| Formula | Space group | Case | Theory | Result | experiment |
|---|---|---|---|---|---|
| tetragonal Fe2B | I4/mcm, tetragonal | 4.5 GPa | PBEsol+SOC | density of states within about 0.2 eV of the Fermi level 0.863 states/eV per atom; largest spin moment on one atom 1.596 μB; largest orbital moment on one atom, in size 0.035 μB | Fe2B (tetragonal CuAl2-type, I4/mcm) at ambient pressure: ordered moment = 1.9 μB (for Fe) |
| monoclinic Mn2VZrHf2Si4 | Cm, monoclinic | uniaxial [010] strain of +2.4% | HISS+SOC | density of states within about 0.2 eV of the Fermi level 0.350 states/eV per atom | - |
| tetragonal AlAuZn2 | P4/mmm, tetragonal | lattice parameters set to Ag2AuAl values | PBEsol | density of states within about 0.2 eV of the Fermi level 0.332 states/eV per atom; elastic constant C11 70.20 GPa; elastic constant C12 73.64 GPa; elastic constant C13 66.23 GPa; elastic constant C33 106.2 GPa; elastic constant C44 -3.70 GPa | - |
| tetragonal InAuNi2 | P4/mmm, tetragonal | +1.5% biaxial strain parallel to (100) | TASK | density of states within about 0.2 eV of the Fermi level 0.276 states/eV per atom; mean Fermi velocity 4.260 10⁵ m/s | - |